Calculated properties

[LDA (VWN)] MgYPd (P6₃/mmc, No. 194): DOS within ~0.2 eV of E_F = 0.740 states/eV per atom
[rVV10] 3R-Ta₂CS₂, under biaxial strain of +2% in the (0001) plane: calculated VBM–CBM gap = 0.00 eV
[HSE06+D3] Hf₃Br₂Cl₄ (P3m1, No. 156), -2.25% biaxial strain in (0001), no Poisson relaxation: calculated min. direct gap = 2.061 eV, m_h* (harmonic average over directions) = 0.516 m_0, ⟨σ_∥⟩ (tension positive) = -4.513 GPa
[SOGGA11] MoSe₃ (P2₁/c, No. 14): DOS within ~0.4 eV of E_F = 0.423 states/eV per atom
[r²SCAN] double perovskite NaLa₂TaO₆, +4.5% shear, axes [010] and [001]: E_strain = 5.881 meV atom⁻¹, shearing stress = 3.019 GPa
[vdW-DF-C09] SnMg₃O₄ (R3̄m, No. 166) (remark: doubtful: it includes the strain energy of another functional's geometry): ΔH_f = -2.43 eV atom⁻¹
[HSE] ZrPt₅Co₂ (I4/mmm, No. 139), FM state: ΔH_f = -0.84 eV atom⁻¹
[r2SCAN+D4] GaB3N4 (Imm2): effective mass of electrons = 0.61 m_0
[r²SCAN] CsCuTlBi (R3m, No. 160): average volume per atom = 35.1 Å3/atom
[r²SCAN] ordered Si₀.₅Ge₀.₅ (Pnnm, No. 58): calculated VBM–CBM gap = 0.75 eV [measured: Si0.5Ge0.5 (alloy, amorphous): optical gap 1.43 eV (film, hydrogenated a-Si,Ge:H, about 50 at.% Ge, magnetron sputtered, Tauc plot)]
[PET-OMAD-S (machine-learned potential)] Sc₅As₄Se (I4/m, No. 87): B_0 = 87 GPa
[r2SCAN+SOC] Sr₂Pd₃ZnGe₄ (P4̄m2, No. 115): DOS within ~0.2 eV of E_F = 0.421 states/eV per atom
[GGA-PBEsol] LuCoGa₅ (P4/mmm, No. 123), -1.6% uniaxial strain parallel to [110]: DOS within ~0.2 eV of E_F = 0.267 states/eV per atom, E_strain = 1.880 meV atom⁻¹, tension-positive uniaxial stress = -2.289 GPa
[rSCAN] Li₂PbSi (F4̄3m, No. 216): average volume per atom = 20.6 Å3/atom
[HSE06+BSE] SO₃ (Ama2, No. 40): binding energy E_b of the lowest-energy direct exciton = 2.410 eV, excitation energy of the lowest-lying bright excitonic state = 5.560 eV, n(589 nm) with excitonic effects = 1.643
[GGA-PBEsol] V4MoIr5 (P4/mmm): DOS within ~0.2 eV of E_F = 1.007 states/eV per atom
[r²SCAN] Ag₅Sn₂ (P1̄, No. 2), under biaxial strain of -0.8% in the (010) plane: average volume per atom = 19.3 Å3/atom
[r2SCAN+SOC] TiNbInC (P3̄m1, No. 164), fixed HfNbInC cell: calculated VBM–CBM gap = 0.00 eV
[GGA-PBEsol] double perovskite Ba₂CoWO₆: calculated VBM–CBM gap = 0.00 eV [measured: optical gap 2.32 eV (powder, surface photovoltage at room temperature)]
[HSE] CuZnHgBS₄ (I4̄, No. 82): calculated min. direct gap = 1.933 eV, m_h* (harmonic average over directions) = 0.459 m_0
[RPA@r2SCAN] Ga₂Zn₂O₅ (P3̄m1, No. 164) (remark: doubtful: it includes the strain energy of another functional's geometry): ΔH_f = -1.82 eV atom⁻¹
[TASK] ordered Zn₀.₄Hg₀.₆Te (I4̄m2, No. 119), fixed Cd₂Hg₃Te₅ cell: calculated VBM–CBM gap = 0.44 eV
[HSE] UNi5Si3 (P4/mmm) (remark: doubtful: it includes the strain energy of another functional's geometry): ΔH_f = -0.64 eV atom⁻¹
[GGA-PBEsol] SrMnBi₂ (I4̄m2, No. 119), at a pressure of 6 GPa: volume change = -11.54 %
[rev-vdW-DF2] SrAg2Te2 (P-3m1): ΔH_f = -0.73 eV atom⁻¹
[HSE] In₂Al₂BP₅ (Cm, No. 8), under biaxial strain of +1.2% in the (010) plane: calculated min. direct gap = 1.577 eV, E_strain = 3.575 meV atom⁻¹, ⟨σ_∥⟩ (tension positive) = 2.340 GPa
[GGA-PBEsol] Al3Y3AgCuZn (P-6): average volume per atom = 19.6 Å3/atom
[GGA-PBEsol] Ge₆SiC (P3m1, No. 156): average volume per atom = 19.6 Å3/atom
[r²SCAN] Mn₃S₂Te (P6₃mc, No. 186): ΔH_f = -0.84 eV atom⁻¹
[GGA-PBEsol] MgY2Ag (P4mm): average volume per atom = 24.5 Å3/atom
[r²SCAN] Li₆TeO₆ (R3̄, No. 148): ΔH_f = -1.96 eV atom⁻¹
[MS-PBEl] reidite (ZrSiO₄) (I4₁/a, No. 88), at a pressure of 16 GPa: median photon energy of the optical transitions = 10.15 eV